## GaBN2 [P-62m], at 1 GPa
GLLB-SC results
remark: doubtful
reciprocal of the direction-averaged inverse hole effective mass: 1.840 m_0

## anatase TiO2 [I4_1/amd, No. 141], +3% biaxial strain in the (100) plane
GW (G0W0 from PBEsol) results
calculated E_gap: 3.76 eV
experiment: unstrained TiO2 (anatase, I41/amd): band gap 3.2 eV

## Zn3S2Se [Imm2, No. 44]
PBEsol results
maximum first-shell bond length around zinc: 2.438 angstrom

## CeCu2Ge2 [I4/mmm, No. 139], +1.5% biaxial strain in the (001) plane
PBE results
largest atomic spin magnetic moment: 0.586 μB
elastic strain energy: 3.465 meV/atom
mean in-plane stress (negative in compression): 2.020 GPa
experiment: unstrained CeCu2Ge2 (I4/mmm): ordered moment 0.77 μB (polycrystal, for Ce, 1.5 K, neutron powder diffraction)